First-principles data

SrAl$_2$O$_4$ [P6$_3$22, #182] was studied in rigid-ion Morse (force field), where its lowest optical phonon at the zone centre (negative if imaginary) equals -105.9 cm⁻¹.
CdHgSeTe [P3m1] was studied in DFT-PBEsol (remark: without LO-TO splitting), where its highest zone-center phonon equals 171 cm⁻¹.
Within r2SCAN+D3(BJ)-ATM, CH$_5$NO$_2$ [Pc, #7] is found to have a computed band gap of 5.19 eV.
When ZrO2 (P21/c) is measured, the volume is 11.74 Å³/atom (diffraction). anatase-type ZrO$_2$ was studied in DFT (r2SCAN), where its volume equals 14.4 Å³ per atom.
Within MACE-MPA-0+D3(BJ) (machine-learned potential), As2OS2 [Cmc21] is found to have a formation energy of -0.48 eV per atom.
Within SOGGA11, In2Si [C2/m] is found to have a formation energy of 0.17 eV per atom.
Within DFT (r2SCAN), Al$_5$P$_4$Sb [I$\bar{4}$m2, #119] is found to have a volume of 22.1 Å³ per atom.
MnAu [P4/mmm, #123] was studied in optB88-vdW, where its magnetic moment equals 0.00 μB per atom.
Experiment gives GaSe (P63/mmc) a volume of 24.13 Å³/atom (diffraction). Within r2SCAN+D3(BJ), GaSe [Cm, #8] is found to have a volume of 24.5 Å³ per atom.
Within DFT (r2SCAN), SiGe [Iba2, #45] is found to have a volume of 19.6 Å³ per atom.
BaMgSe2 [Cm] was studied in DFT (r2SCAN), where its computed band gap equals 2.30 eV.
ScGaAlN$_3$ [P6$_3$mc, #186] was studied in DFT (r2SCAN) (remark: doubtful), where its electron effective mass equals 0.28 electron masses.
WReSSe$_3$ [Pmn2$_1$, #31] was studied in hybrid DFT (HSE06), where its density of states within about 0.4 eV of the Fermi level equals 0.301 states/eV per atom.
Within PET-OMAD-S (machine-learned potential), Sr3Ga2SnGe [Imm2] is found to have a volume of 28.4 Å³ per atom.
Within rVV10, CB$_4$Cl$_6$O [R3m, #160] (at 1.5 GPa) is found to have a lowest optical phonon at the zone centre (negative if imaginary) of 37.17 cm⁻¹.
RuPd$_2$NiGe$_2$ [P$\bar{4}$m2, #115] (uniaxial [001] strain of +0.5%) was studied in DFT (LDA), where its density of states within about 0.2 eV of the Fermi level equals 0.781 states/eV per atom.